Simulation summary

monoclinic Re₃S₆Se₂Sn in Pm; PBE+D3(BJ); density 7.439 g/cm³; mean distance to the nearest neighbour 2.425 Å; lattice constant a 6.087 Å; lattice constant b 3.180 Å; lattice constant c 11.85 Å; β of the conventional cell 90.76 °
orthorhombic GeIrNiSi in Pmn2₁, shear strain of +4.5% between the [010] and [001] directions; PBE; calculated band gap 0.00 eV
tetragonal Co₂Pt₃Si₁₀ in I4/mmm, pressurized to 1.5 GPa; PBEsol; density of states within about 0.4 eV of the Fermi level 0.179 states/eV per atom
monoclinic La₃N₅Sc₂ in C2/m, biaxially strained by +1% in the (001) plane; MACE-MPA-0+D3(BJ) (machine-learned potential); volume 15.4 Å³ per atom
tetragonal AlBi₂FeO₆ in P4/mmm; r²SCAN; density of states within about 0.2 eV of the Fermi level 0.120 states/eV per atom; spin polarisation near the Fermi level -28.10 %
monoclinic NiPd₂PtSi₄ in Pm; LDA; formation energy -0.62 eV per atom
Cd2STe in P4/mmm; PBE; density of states within about 0.2 eV of the Fermi level 0.199 states/eV per atom; mean Fermi velocity 5.511 10⁵ m/s
rhombohedral BiKO₂ in R3̄m; PBEsol; bulk modulus 74 GPa
rhombohedral BiGeMgP in R3m, uniaxial strain ∥ [11̄00]: +1.6%; PBE+D3(BJ); mean Fermi velocity 7.385 10⁵ m/s
SnGeO4 in Cmmm, -1% biaxial strain in the (001) plane; CHGNet 0.3.0 (machine-learned potential) (remark: without LO-TO splitting); highest zone-center phonon 739 cm⁻¹
rutile HfO₂ in P4₂/mnm; PBE (remark: doubtful: it includes the strain energy of another functional's geometry); energy relative to the anatase structure 26.96 meV/atom
LaYRu6Si4 in Pmmm; PBEsol; lattice constant a 3.621 Å; lattice constant b 5.544 Å; lattice constant c 9.580 Å; density 8.172 g/cm³; mean distance to the nearest neighbour 2.542 Å; shortest distance from Si to its first shell of neighbours 2.407 Å
monoclinic AsIn₃NP in Cm; MACE-MPA-0 (machine-learned potential); volume 23.3 Å³ per atom
monoclinic Ga₂In₃N₆Sc in Cm, at the lattice parameters of ScIn₃Al₂N₆; SCAN; electron effective mass 0.15 electron masses
TiGeSi2N4O2 in P1; PBEsol; longest distance from Ti to its first shell of neighbours 1.919 Å
rhombohedral ordered GaTe₀.₅Se₀.₅ in R3̄m, biaxially strained by -2% in the (112̄0) plane; PBEsol; energy relative to the unstrained cell 6.273 meV/atom; mean in-plane stress, positive in tension -2.160 GPa
tetragonal C₂MoSi in P4̄m2; PBE; density 5.191 g/cm³; mean distance to the nearest neighbour 1.946 Å; lattice constant a 3.140 Å; lattice constant c 4.805 Å; mean distance from the Mo site to its 4 nearest neighbours 2.042 Å
tetragonal ordered Cd₀.₅Zn₀.₅Te in P4̄m2, biaxially strained by -2.4% in the (110) plane; r²SCAN; volume 31.2 Å³ per atom
Al3GaO6 in Cm, -3% biaxial strain in the (010) plane; r²SCAN; energy relative to the unstrained cell 24.76 meV/atom; mean in-plane stress, positive in tension -14.01 GPa
hcp Al; SevenNet-0 (machine-learned potential); volume 16.5 Å³ per atom; vs lab value: Al (Fm-3m): volume 16.41 Å³/atom (diffraction)
TaNbVN3 in P-6m2, P-6m2 order with 14% unlike pairs; LDA; density of states within about 0.4 eV of the Fermi level 0.146 states/eV per atom; energy relative to the P3m1 order -0.438 meV/atom
tetragonal CuLi₂O₂Tl in I4mm; MS2 (remark: doubtful: the gap is so narrow that the bands may be crossed or inverted); calculated band gap 0.02 eV
tetragonal ordered InP₀.₅As₀.₅ in P4̄m2, biaxially strained by -1% in the (100) plane; GW (G0W0 from PBE); calculated band gap 0.76 eV
hexagonal N₆Nb₅ in P6₃/mcm, biaxially strained by -1.5% in the (0001) plane; r²SCAN; volume 10.9 Å³ per atom; vs lab value: unstrained N6Nb5 (P63/mcm): volume 11.02 Å³/atom (diffraction)
monoclinic ordered Sc₀.₅In₀.₅N in C2; PBEsol; calculated band gap 1.67 eV
tetragonal FH₂In in P4/mmm, uniaxial strain ∥ [001]: -1.5%; LAK; calculated band gap 0.00 eV
cubic BGaLa₂O₆ in Fm3̄m; MACE-MPA-0 (machine-learned potential); formation energy -2.60 eV per atom
cubic CdSe in Fm3̄m; r²SCAN; volume 22.9 Å³ per atom; vs lab value: CdSe (P63mc): volume 28.05 Å³/atom (diffraction)
GaSc2H9 in P-3m1; revPBE; hole mass (harmonic mean over directions) 0.707 m_e
CuAu-type BiNa; PW91; density of states within about 0.2 eV of the Fermi level 0.402 states/eV per atom; shear modulus (Hill average) 15.21 GPa; Young's modulus (Hill average) 38.95 GPa; elastic constant C11 73.23 GPa; elastic constant C12 10.44 GPa; elastic constant C13 13.77 GPa
tetragonal CoO in P4₂/mmc; revPBE; density of states within about 0.2 eV of the Fermi level 1.296 states/eV per atom; mean Fermi velocity 1.371 10⁵ m/s; spin polarisation near the Fermi level -68.87 %; largest spin moment on one atom 0.488 μB; vs lab value: CoO (Fm-3m): ordered moment 3.8 μB (for Co, bulk)
HfNbSn2Se8 in Cm; PBE+D3(BJ); density of states within about 0.4 eV of the Fermi level 0.325 states/eV per atom